| Crystal | Space group | Case | measured | Theory | Remark | Result |
|---|---|---|---|---|---|---|
| PtHf | P2₁/m | - | PtHf (phase not stated): formation enthalpy = -226.7 kJ/mol (crystal structure not reported) | PBEsol | doubtful: it relaxed to a cell whose proportions differ from the given one's by over 8% | ΔEf -1.11 eV atom⁻¹ |
| Mn₈N | Fm3̄m | - | - | HSE06 | - | total magnetic moment per atom 3.91 μ_B/atom |
| Cu₂SrSiTe₄ | I222 | - | - | optB88-vdW | - | V/N 29.8 A^3/atom |
| NiCoPd₂Ca₂P₄ | C222 | - | - | r2SCAN | - | mean density of states in a window of roughly ±0.4 eV centred on EF 0.446 states/eV per atom; spin polarization near the Fermi level -17.12 %; ω_max(Γ) of the simulation cell 383.9 cm^-1; largest local magnetic moment (spin contribution) 1.391 μ_B; mixing energy relative to CaPdNiP₂ and CaPdCoP₂ in the I4̄m2 structure 4.518 meV per atom |
| TaAl₂C₃ | P3̄m1 | (101̄0) plane strained biaxially by +1% | - | r2SCAN | - | V/N 10.4 A^3/atom |
| NiFe₂Hf₃ | P4/mmm | ε_[100] = +1%, uniaxial | - | HSE06 | - | V/N 15.6 A^3/atom |
| InAlO3 | Cmc21 | - | - | AK13 | - | calculated band gap 3.88 eV |
| AlCuNi | Amm2 | - | - | r2SCAN | - | ΔEf -0.20 eV atom⁻¹ |
| AlGaP₂ | Pmm2 | - | - | r2SCAN+D3(BJ)-ATM | - | wavenumber of the lowest-lying optical phonon at the Brillouin zone centre (negative if imaginary) 83.12 cm^-1; direction-averaged optical dielectric constant 8.260; polarization-averaged long-wavelength refractive index 2.874 |
| alpha-cristobalite germania | - | (110) plane strained biaxially by +2% | unstrained GeO2 (phase not stated): static permittivity = 7.44 (in the basal plane, 298 K, infrared) | r2SCAN+D3(BJ)-ATM | - | low-frequency dielectric constant 5.3 |
| HfSn2GeO8 | Cmm2 | - | - | r2SCAN+D3(BJ) | - | hole effective mass (harmonic mean over directions) 1.627 m₀ |
| TiSiO₄ (titanium orthosilicate) | I4̄m2 | - | - | LDA | doubtful | CBM effective mass 1.02 m₀ |
| Co9Al2Ga | Immm | - | - | SevenNet-0 (machine-learned potential) | - | Voigt–Reuss–Hill shear modulus 57.50 GPa; E_VRH 157.4 GPa; ω_max(Γ) of the simulation cell 331.7 cm^-1; mixing energy relative to Co₃Al and Co₃Ga in the Fm3̄m structure -6.399 meV per atom; Voigt-Reuss-Hill Poisson ratio ν_VRH 0.369; polycrystalline longitudinal sound velocity 5.887 km/s |
| BiTi₂ | I4/mmm | - | - | PBEsol | - | V/N 19.7 A^3/atom |
| MoTa₂ | Fmmm | - | - | r2SCAN | - | electron-phonon coupling constant λ 0.556; electron mean free path (EMFP) at room temperature 6.889 nm |
| AlAg₂Sr | R3m | at the lattice parameters of SrAg₂Zn | - | HSE06 | - | calculated band gap 0.00 eV |
| ZnAs₂ (zinc diarsenide) | I4₁22 | - | ZnAs2 (P21/c): volume = 23.29 Å³/atom (diffraction) | SevenNet-0 (machine-learned potential) | - | V/N 22.2 A^3/atom |
| Ga₃AgSc₂ | Pmm2 | 16 GPa | - | HSE06 | - | V/N 15.9 A^3/atom |
| AlTa₄Ge | I422 | - | - | HSE06 | - | mean density of states in a window of roughly ±0.4 eV centred on EF 0.448 states/eV per atom |
| ScP (scandium phosphide) | P6₃/mmc | - | ScP (Fm-3m): formation enthalpy = -343 kJ/mol (298 K, Knudsen effusion at 1767-2209 K) | HSE06 | doubtful: it includes the strain energy of another functional's geometry | ΔEf -1.66 eV atom⁻¹ |
| BiSrNa₂F | P4/mmm | - | - | r2SCANh | - | calculated minimum direct energy gap 1.425 eV |
| Ga₃Co₄Mn | R3̄m | - | - | PET-OMat-S (machine-learned potential) | - | wavenumber of the lowest-lying optical phonon at the Brillouin zone centre (negative if imaginary) 126.0 cm^-1 |
| In₄TlBr₅ | Immm | - | - | r2SCAN | doubtful | hole effective mass (harmonic mean over directions) 0.342 m₀ |
| GeSi₈C | R3m | 4 GPa | - | HSE06 | - | mean density of states in a window of roughly ±0.2 eV centred on EF 0.019 states/eV per atom |
| GaCo₂Mg₃ | P4/mmm | - | - | HSE06 | doubtful: it relaxed to a cell whose proportions differ from the given one's by over 8% | bulk modulus B0 59 GPa |
| L12 Pt₃Cr | Pm3̄m | (001) plane strained biaxially by -1.5% | unstrained Pt3Cr (Cu3Au type, Pm-3m): saturation moment per atom = 0.545 μB (0 K, ordered state) | HSE06 | - | total magnetic moment per atom 0.71 μ_B/atom |
| TaSiTe | P4/nmm | - | - | r2SCAN+D3(BJ) | - | mean density of states in a window of roughly ±0.4 eV centred on EF 0.409 states/eV per atom |
| HgGeSe | P3m1 | - | - | PBEsol | without LO-TO splitting | highest-frequency Γ mode without LO–TO splitting 177 cm^-1 |
| ZrSrN₂ | P4/nmm | - | - | AM05 | - | V/N 16.7 A^3/atom |
| SnTi₂Mg | P4/mmm | - | - | HSE06 | - | calculated band gap 0.00 eV |
| Zn₅CaO₆ | P31m | - | - | r2SCAN | - | wavenumber of the lowest-lying optical phonon at the Brillouin zone centre (negative if imaginary) 97.60 cm^-1; direction-averaged lattice contribution to the thermal conductivity at room temperature 12.88 W m⁻¹ K⁻¹; lattice contribution to the thermal conductivity normal to the c axis at room temperature 12.35 W m⁻¹ K⁻¹; orientation-averaged phonon thermal conductivity at room temperature for isotopically pure material 13.43 W m⁻¹ K⁻¹ |
| Al₄CuIr₂Ru | P4mm | - | - | r2SCAN+D3(BJ) | - | ΔEf -0.81 eV atom⁻¹ |